DFT results

Task: estimate the revPBE result for Na3AsSe4 (P-421c).
Answer: calculated energy gap 0.52 eV

Q: What does DFT (LDA) give for a 2D sheet of α-GeSe (Pnma) (layer count 1)?
A: The calculated energy gap is 1.06 eV.
In the lab, GeSe (Pnma) shows a band gap of 1.26 eV (nanostructure, 4 layers, diffuse reflectance).

Q: What does DFT-HSE06 give for Ge2Sb2Te5 (010) (Cm) (d_slab = 9.0 Å)?
A: The calculated energy gap is 0.17 eV.
In experiments on Ge2Sb2Te5 (hexagonal), the optical gap is 0.5 eV (degenerate p-type, Burstein-Moss shifted).

Q: What does revPBE+D3(BJ) give for a 2D sheet of Bi2Br2ClI3?
A: The calculated energy gap is 2.70 eV.

Q: What does DFT-PBEsol give for MgZnO2 (R-3m)?
A: The calculated energy gap is 2.35 eV.
Measurements on Mg0.5Zn0.5O (alloy) find a band gap of 4.5 eV (film).

Task: estimate the HSE06@PBE result for zincblende MgSe (110) (F-43m) (d_slab = 4.2 Å).
Answer: calculated energy gap 4.02 eV
As measured, bulk MgSe (zinc blende, F-43m) has a band gap of 4.05 eV (300 K).

Q: What does DFT-r2SCAN give for Sc3In2N5 (I4/mmm)?
A: The calculated energy gap is 0.88 eV.

Task: estimate the GW (G0W0@PBE) result for TaNb3N4 (C2).
Answer: calculated energy gap 0.61 eV